Calculated properties

According to r²SCAN, hexagonal Y-Au-Pb compound YAuPb (P6₃/mmc, no. 194) has an energy of formation of -0.63 eV/atom. At the GAM level, NbCo4Mo5 (P4/mmm) shows a net moment of 0.83 μB/atom. According to PET-MAD-S 1.6 (machine-learned potential), Au3BiTe4 (I4/mmm) has a volume of 26.6 Å³/atom. According to PBEsol0, tetragonal SrTiO3 (I4/mcm) (-3% biaxial strain in the (001) plane, other dimensions held) has a calculated smallest direct gap of 4.364 eV. As measured, unstrained SrTiO3 (I4/mcm) has a band gap of 3.2 eV (single crystal, 4.2 K, spectroscopic ellipsometry). According to PET-OMat-S (machine-learned potential), tetragonal CdZn₄Se₅ (cadmium zinc selenide) (I4/mmm, no. 139) has a lowest optical phonon at the zone centre (negative if imaginary) of -71.76 cm⁻¹. According to GGA-PBEsol, monoclinic cesium uranyl chloride (C2/m, no. 12) has a mean distance from the Cl site to its first shell of neighbours of 2.650 Å. According to GGA-PBEsol, Mg2NbO3 (P-3m1) has a density of states within about 0.2 eV of the Fermi level of 0.164 states/eV per atom. At the rVV10 level, trigonal Ti₃Se₂Te₄ (P-3m1, no. 164) shows a lowest optical phonon at the zone centre (negative if imaginary) of 22.06 cm⁻¹.